DFT results

Measurements on AgAlTe2 (I-42d) find a band gap of 2.27 eV (300 K, room-temperature measurement quoted from Tell et al.). Within PBE+D3(BJ), orthorhombic AgAlTe₂ (Amm2) is found to have a calculated energy gap of 0.00 eV.

Within PBE, 10H-ZnS (uniaxial strain ∥ [0001]: -1.2%) is found to have a ⟨ε_⊥⟩ of 0.282 %.

Within PBEsol, hexagonal Ga₂AlN₃ (P6₃mc) ([0001]–[112̄0] shear strain: +2.25%) is found to have an electron effective mass of 0.21 m_0.

Experiment gives CdSnAs2 (I-42d) a formation enthalpy of -60.7 kJ/mol, or -0.157 eV/atom. chalcopyrite CdSnAs₂ was studied in PBE (remark: doubtful: it includes the strain energy of another functional's geometry), where its heat of formation equals -0.12 eV atom⁻¹.

Within PBEsol, monoclinic In₂Al₂As₃Bi (Pm) (remark: without LO-TO splitting) is found to have a highest phonon wavenumber at q = 0 (without LO–TO splitting) of 348 cm⁻¹.

In experiments on unstrained BeO (P63mc), the volume is 6.90 Å³/atom (diffraction). Within LDA, wurtzite BeO (ε_biax = -1% in the (0001) plane) is found to have a cell volume per atom of 6.5 Å³ per atom.

Within PBE, hexagonal BaCu (P6₃/mmc) (+3.6% (112̄0) biaxial strain, out-of-plane dimension fixed) is found to have a near-Fermi-level density of states (DOS, window half-width ≈ 0.2 eV) of 0.718 states/eV per atom, a strain energy of 10.51 meV atom⁻¹ and a mean in-plane stress σ_∥ (positive = tensile) of 1.171 GPa.

Within vdW-DF2, monoclinic In₃AlN₃Sb (Pm) is found to have a near-Fermi-level density of states (DOS, window half-width ≈ 0.2 eV) of 0.161 states/eV per atom.

cubic ordered Cd₀.₇₅Zn₀.₂₅Se (P4̄3m) was studied in PBEsol, where its a equals 5.961 Å, its crystallographic density D_x equals 5.632 g/cm3 and its average distance from each atom to its closest neighbor equals 2.521 Å.

Within RPBE+SOC, a two-dimensional crystal of WMo₂S₆ (under an in-plane biaxial strain of +3.6%) is found to have an electron affinity χ of 4.73 eV.

tetragonal Ba₆TiSiO₁₀ (I4̄2m) was studied in MACE-MPA-0 (machine-learned potential), where its cell volume per atom equals 18.1 Å³ per atom.

YMn4Si4 (P42/n) was studied in PBE, where its total magnetic moment per atom equals 0.11 μB/atom.

Pb3Mo2O7 (I4/mmm) was studied in PBEsol, where its cell volume per atom equals 13.6 Å³ per atom.

Within PBE, orthorhombic Ta₂NbC₃ (Immm) is found to have a cell volume per atom of 11.3 Å³ per atom.

Within PBEsol, tetragonal Sr₂RuNbO₆ (I4/m) (ε_biax = -1.6% in the (001) plane) is found to have an a of 5.487 Å, a cell parameter along the c axis of 8.041 Å, a crystallographic density D_x of 6.381 g/cm3, an average distance from each atom to its closest neighbor of 2.093 Å, a shortest Ru–neighbor distance in the first coordination shell of 1.972 Å and a d_max from Ru to its first coordination shell of 2.022 Å.

Within MACE-MPA-0 (machine-learned potential), hexagonal TiTaSi₂ (P6̄m2) (uniaxial strain ∥ [001]: +1.2%) is found to have a cell volume per atom of 15.5 Å³ per atom.

WMo3S8 (P-6m2) (-0.75% uniaxial strain along [11-20]) was studied in r2SCAN, where its harmonic mean of the directional hole effective masses equals 0.700 m_0.

Within PBEsol, Ta2NbPS10 (Pmm2) (at 0.5 GPa) (remark: doubtful: the cell's symmetry or starting geometry may have kept it from a lower structure) is found to have a cell volume per atom of 21.3 Å³ per atom.

Within PBEsol, trigonal Li₂AgHF₂ (P3̄m1) (ε_biax = +3% in the (0001) plane) (remark: doubtful) is found to have a near-Fermi-level density of states (DOS, window half-width ≈ 0.2 eV) of 0.062 states/eV per atom.

rhombohedral ordered Ta₀.₂₅Nb₀.₇₅C (R3̄m) was studied in MACE-MPA-0 (machine-learned potential) (remark: without LO-TO splitting), where its highest phonon wavenumber at q = 0 (without LO–TO splitting) equals 673 cm⁻¹.

tetragonal PbSnO₂ (P4mm) was studied in r2SCAN+rVV10, where its heat of formation equals -1.37 eV atom⁻¹.

monoclinic Ga₅N₂As₃ (C2) (ε_biax = -3% in the (100) plane) was studied in PBEsol, where its a equals 11.31 Å, its unit cell dimension b equals 5.024 Å, its cell parameter along the c axis equals 7.881 Å, its crystallographic density D_x equals 5.990 g/cm3, its average distance from each atom to its closest neighbor equals 2.095 Å and its shortest N–neighbor distance in the first coordination shell equals 1.953 Å.

Experimentally, LiNiPO4 (Pnma) has an optical gap of 5.1 eV (powder, main absorption edge in diffuse reflectance). rhombohedral LiNiPO₄ (R3̄) was studied in PBEsol, where its calculated E_g (direct) equals 1.460 eV.

Within PBE, tetragonal Mg₇MnAs₄ (P4̄2m) (P = 1 GPa) is found to have a cell volume per atom of 22.6 Å³ per atom.